First-principles data

We ran r²SCAN on Gd2FeCoSi2 [No. 115] and found that its electrons per atom (filled shells, Co 3d) is 7.9, its band centre from the Fermi level (filled shells, Co 3d) is -2.07 eV, its electrons per atom (filled shells, Si 3p) is 3.0 and its band centre from the Fermi level (filled shells, Si 3p) is -3.03 eV. When BaMnO2At [No. 63] is calculated with r²SCAN+U+rVV10, the electron mass (along c) is 1.0 m_e, the electron mass (along a) is 7.7 m_e and the electron mass (along b) is 48 m_e. We ran r²SCAN+rVV10 on Sn5BiSb4 [No. 139] and found that its states at Fermi level with spin-orbit coupling is 0.39 per eV per atom. When Zr3Ti [P63/mmc] is calculated with r²SCAN, the nearest neighbours (Zr–Ti) is 3.09 Å. We ran GW (G0W0@HSE06) on Hf2ZrN4 [No. 63] and found that its calculated least direct gap is 1.16 eV, its quasiparticle weight at valence top is 0.78, its quasiparticle weight at conduction bottom is 0.81, its calculated band gap with spin-orbit coupling is 0.90 eV and its calculated least direct gap with spin-orbit coupling is 1.16 eV. When MoRuP2 [No. 194] is calculated with r²SCAN (remark: metallic, and in good metals electrons carry most of the heat), the bulk over shear modulus is 2.26, the longitudinal sound speed is 6.94 km/s, the transverse sound speed is 3.66 km/s, the mean sound speed is 4.10 km/s, the Debye temperature is 503 K and the minimum lattice thermal conductivity is 1.4 W/(m K). We ran r²SCAN shifted to the HSE06 gap on La2TcO6 [P21/c] and found that its refractive index at long wavelengths is 2.39, its electronic permittivity is 5.70, its refractive index at 589 nm is 1.76, its birefringence at long wavelengths is 0.226, its birefringence at 589 nm is 0.674 and its onset of direct absorption at 1 per μm is 1.54 eV. We ran r²SCAN on TaAgAu2 [No. 160] and found that its permittivity at 633 nm (ε1) is -18 and its permittivity at 633 nm (ε2) is 22. When Ca4PtBiO [No. 107] is calculated with r²SCAN+rVV10, the interband ε2 (3 eV) is 13 and the interband ε2 (5 eV) is 6.5. When BaMn2Ge2 [No. 139] is calculated with r²SCAN, the largest spin moment within a sphere is 3.92 μB. Experimentally, it has an ordered moment of 3.66 μB (for Mn, 2 K, neutron powder diffraction). We ran r²SCAN on Ca2GaSi2 [C2/m] and found that its interband ε2 (0.5 eV) is 25, its interband ε2 (0.75 eV) is 27, its interband ε2 (1 eV) is 19, its interband ε2 (1.25 eV) is 12, its interband ε2 (1.5 eV) is 11 and its interband ε2 (2 eV) is 11. We ran r²SCAN on CaLaB5O10 [No. 14] and found that its nearest neighbours (B–O) is 1.36 Å, its nearest neighbours (Ca–O) is 2.24 Å and its nearest neighbours (La–O) is 2.48 Å. We ran r²SCAN on Mg3Cu4P4 [Immm] and found that its states at the Fermi level per eV per atom of its element (Cu 3d) is 0.11 and its states at the Fermi level per eV per atom of its element (P 3p) is 0.36. We ran r²SCAN+rVV10 shifted to the HSE06 gap on C28H29ClCuN3O4 [P1] and found that its refractive index at 589 nm (at 28° from a) is 1.71, its refractive index at 589 nm (at 17° from c) is 1.82 and its refractive index at 589 nm (at 41° from b) is 1.86. We ran r²SCAN+rVV10 on C13H17N3O4 [P-1] and found that its energy above hull is 185 meV/atom, its cohesive energy is 4.76 eV/atom and its density is 1.43 g/cm³. We ran r²SCAN on CsCu2Se2 [I4/mmm] and found that its interband ε2 (3 eV) is 0.41 and its interband ε2 (5 eV) is 6.9. We ran r²SCAN+U on Ca5Y3Mn3Ti5O24 [No. 1] and found that its mean Bader basin volume (Ca) is 11.3 Å³, its mean Bader basin volume (Y) is 12.0 Å³, its mean Bader basin volume (Mn) is 7.5 Å³, its mean Bader basin volume (Ti) is 6.7 Å³ and its mean Bader basin volume (O) is 12.5 Å³. When LaY6Al2 [C2/m] is calculated with r²SCAN, the nearest neighbours (Y–Al) is 3.09 Å and the nearest neighbours (La–Al) is 3.31 Å. When Ba2PuSbO6 [No. 12] is calculated with r²SCAN+U, the energy above hull is 0.0 meV/atom and the density is 7.75 g/cm³. When TlAsBr3 [C2/m] is calculated with r²SCAN+rVV10, the calculated band gap is 2.21 eV. We ran HSE06 on Mg2MnI6 [No. 162] and found that its calculated least direct gap is 3.94 eV and its calculated band gap with spin-orbit coupling is 3.77 eV. When Ba3CrPu2O9 [No. 164] is calculated with HSE06, the calculated least direct gap is 1.80 eV. We ran HSE06 on Cs3Cd(NO3)I4 [No. 62] and found that its calculated least direct gap is 4.23 eV, its calculated band gap with spin-orbit coupling is 3.95 eV and its calculated least direct gap with spin-orbit coupling is 3.95 eV. We ran r²SCAN+U+rVV10 on Rb3Cu2MnBr8 [No. 164] and found that its calculated whole band gap of the insulating spin is 3.45 eV. We ran r²SCAN+rVV10 on NaBa4Bi3O [No. 140] and found that its field gradient Vzz (Na) is 0.96 ×10²¹ V/m², its field gradient's asymmetry (Na) is 0.00, its quadrupole coupling size (Na) is 2.40 MHz, its highest NQR line (Na) is 1.20 MHz, its field gradient Vzz (Ba) is -9.14 ×10²¹ V/m² and its field gradient's asymmetry (Ba) is 0.92. When C7H17Cl3NOTa [P-1] is calculated with r²SCAN+rVV10, the nearest neighbours (H–C) is 1.09 Å, the nearest neighbours (C–O) is 1.43 Å, the nearest neighbours (N–C) is 1.48 Å, the nearest neighbours (Ta–O) is 1.83 Å and the nearest neighbours (Ta–Cl) is 2.36 Å. We ran r²SCAN on Ca3Ni7In2 [R-3m] and found that its permittivity at 633 nm (ε1) is -6.3 and its permittivity at 633 nm (ε2) is 14. When Ba2SnTe2F2 [No. 115] is calculated with r²SCAN with spin–orbit coupling, the valence spin splitting is 260 meV, the conduction spin splitting is 0.00 meV and the conduction spin splitting coefficient α is 0.08 eV Å. When Sr3Pd4Ga4 [No. 217] is calculated with r²SCAN, the nearest neighbours (Pd–Ga) is 2.45 Å and the nearest neighbours (Sr–Ga) is 3.22 Å. We ran r²SCAN on TlBa2YO5 [No. 36] and found that its formation energy is -2.56 eV/atom. When Ni3Cu4Zn [No. 12] is calculated with r²SCAN, the states at the Fermi level is 0.55 per eV per atom. We ran r²SCAN+rVV10 on RbSnSb [No. 160] and found that its electron density of states mass is 0.51 m_e, its effective density of conduction states at 300 K is 9.1e+18 per cm³, its distance to the next conduction band is 1.12 eV, its hole mass is 0.32 m_e, its hole density of states mass is 0.78 m_e and its effective density of valence states at 300 K is 1.7e+19 per cm³.